Computed values

HfSn₂O₆ (space group #162)
functional: r2SCANh
calculated band gap: 4.7 eV

LaCrN2 (space group Fdd2)
functional: r2SCAN meta-GGA
spin polarisation of a current along its best direction: 0.0 %
largest altermagnetic splitting: 0.00 eV
mean altermagnetic splitting: 0.000 eV
lead of the best altermagnetic order over the best other: -97.8 meV per magnetic atom

C15 LuFe2 (space group Fd-3m)
functional: r2SCAN meta-GGA
net magnetic moment: 1.2 μB/atom
lab value: saturation moment per atom 0.99 μB (C15)

CePtSi₂ (space group #63)
functional: DFT (PBE)
volume: 19 Å³/atom
lab value: volume 18.99 Å³/atom (diffraction)